Computed values

* Mg2ZnBN3 (I4/mmm, no. 139): DFT (PBEsol) elastic constant C33 268.3 GPa, elastic constant C44 22.35 GPa, VRH Poisson's ratio 0.335, longitudinal wave velocity of the polycrystalline aggregate 7.141 km s⁻¹, polycrystalline transverse sound velocity 3.558 km s⁻¹, elastic Debye temperature θD 543.7 K
* α-MoB, at 2 gigapascals: SCAN+rVV10 volume per atom 10.2 Å³ per atom [experimental value: MoB (I41/amd) at ambient pressure: volume = 10.23 Å³/atom (diffraction)]
* Ge6S3Se2Te (Cm, no. 8), (001)-plane biaxial strain: -2.4%: DFT (PBEsol) volume per atom 21.0 Å³ per atom
* intermetallic Mn2ReAl5 (Amm2, no. 38): DFT (LDA) net magnetization 0.58 Bohr magnetons per atom
* cubic perovskite BaRuO3: DFT (r2SCAN) formation energy per atom -2.06 eV atom⁻¹
* intermetallic Fe14CoNi (I4/mmm, no. 139): MACE-MPA-0 (machine-learned potential) volume per atom 11.8 Å³ per atom
* V2P (vanadium phosphide) (I4/mcm, no. 140): DFT (LDA) calculated band gap Eg 0.00 eV
* beta-Ga2Se3 (Cc): DFT (PBEsol) electron effective mass m* 0.12 m_e
* Li6MoO6 (lithium molybdenum oxide) (R-3, no. 148): PET-MAD-S 1.6 (machine-learned potential) B0 75 GPa
* Ba2WGaO6 (barium tungsten gallium oxide) (Fm-3m, no. 225): DFT (LDA) DOS within ~0.2 eV of EF 0.594 states/eV per atom
* TlTaF8 (thallium tantalum fluoride) (Amm2, no. 38): hybrid DFT (HSE06) strong-absorption edge at α = 10 × 10⁴ cm⁻¹ 5.648 eV, reflectance R at λ = 589 nm 5.112 %, optical constant n at 589 nm 1.584, extinction coefficient κ (λ = 589 nm) 0.000
* Sn2SeTe, sheet, biaxial strain ε∥ = -1.2%: PET-OMat-S (machine-learned potential) strain energy 2.459 meV/atom, mean in-plane 2D stress (positive = tensile) -1.350 N/m
* intermetallic FeCoPd4 (P21/m, no. 11): DFT (r2SCAN) density 10.66 g/cm^3, mean nearest-neighbour (NN) spacing 2.639 Å, lattice parameter a 4.704 Å, cell length b 5.407 Å, unit-cell edge length c 6.620 Å, lattice parameter β (conventional cell) 91.22 deg
* FeCo2Ge (iron cobalt germanide) (P4/mmm, no. 123), (001)-plane biaxial strain: -0.8%: DFT (PBEsol) net magnetization 1.29 Bohr magnetons per atom [experimental value: unstrained FeCo2Ge (full-Heusler, Fm-3m): saturation moment per atom = 1.425 μB]
* intermetallic Ta3W3Mo2 (Cmm2, no. 35): HSEsol DOS within ~0.2 eV of EF 0.522 states/eV per atom
* Tl2Se (thallium selenide) (P-3m1, no. 164), in the unit cell of In2Se: DFT (PBEsol) B0 44 GPa
* EuIrPb (P4/nmm), at 4 GPa: DFT (r2SCAN) DOS within ~0.2 eV of EF 1.504 states/eV per atom, near-EF spin polarization 63.64 %, maximum spin magnetic moment on a single atom 6.485 Bohr magnetons
* LaIrSiP (P4/nmm, no. 129): hybrid DFT (HSE06) elastic constant C33 180.8 GPa, elastic constant C44 46.09 GPa, VRH Poisson's ratio 0.249, longitudinal wave velocity of the polycrystalline aggregate 5.057 km s⁻¹, polycrystalline transverse sound velocity 2.923 km s⁻¹, elastic Debye temperature θD 357.2 K
* intermetallic TiMo3 (Fm-3m, no. 225), (111)-plane biaxial strain: +3%: DFT (r2SCAN) lattice parameter a 6.361 Å, density 8.685 g/cm^3, mean nearest-neighbour (NN) spacing 2.643 Å, distance from titanium to the closest atom in its first coordination shell 2.643 Å, longest Ti–neighbour distance in the first coordination sphere 2.790 Å, lattice strain perpendicular to the (111) planes -3.065 %
* Rh6PdCu (C2/m), C2/m order with 83% unlike pairs: DFT (PBEsol) DOS within ~0.4 eV of EF 1.336 states/eV per atom, E − E(C2/m order, 50% unlike pairs) -1.869 meV/atom
* intermetallic Ti2MoCu6 (P6/mmm, no. 191), at 4.5 gigapascals: SCAN+rVV10 calculated band gap Eg 0.00 eV
* V3PtB4 (vanadium platinum boride) (Pmmm, no. 47): PET-OMAD-S (machine-learned potential) volume per atom 9.2 Å³ per atom
* Ga2Se2Te (I41md, no. 109), (100)-plane biaxial strain: -0.5%: MACE-MPA-0 (machine-learned potential) strain energy 0.257 meV/atom, average of the two in-plane principal stresses (tension taken as positive) -0.273 GPa
* TaW3S5Te3 (Pm): DFT (LDA) (remark: doubtful: it includes the strain energy of another functional's geometry) formation energy per atom -0.73 eV atom⁻¹
* GeSiO4 (F-43m, no. 216): hybrid DFT (HSE06) density 2.440 g/cm^3, mean nearest-neighbour (NN) spacing 1.621 Å, lattice parameter a 7.653 Å, average Ge-site bond length (4 nearest neighbors) 1.712 Å
* Ga4BAs3Sb2 (Cm, no. 8): DFT (PBEsol) lowest zone-center optical phonon frequency (negative if imaginary) 54.59 cm^-1
* HfTaSnS6 (hafnium tantalum tin sulfide) (Cm, no. 8): r²SCAN+rVV10 DOS within ~0.2 eV of EF 0.233 states/eV per atom
* Sc2CI2 (R-3m, no. 166), R-3m before relaxation: HSEsol calculated smallest valence-to-conduction band gap at the same k-point 1.868 eV
* intermetallic Zr6PdSn (P3, no. 143): DFT (r2SCAN) DOS within ~0.4 eV of EF 0.908 states/eV per atom
* AlBiSe (aluminum bismuth selenide) (Pnma, no. 62): hybrid DFT (HSE06) (remark: doubtful) optical constant n at 589 nm 3.648, extinction coefficient κ (λ = 589 nm) 0.424
* CuCr2Te4 (Fd-3m), spins parallel: HSE12s calculated band gap Eg 0.00 eV
* RuCo2CuAl4 (I4/mmm): PET-OMat-S (machine-learned potential) volume per atom 12.5 Å³ per atom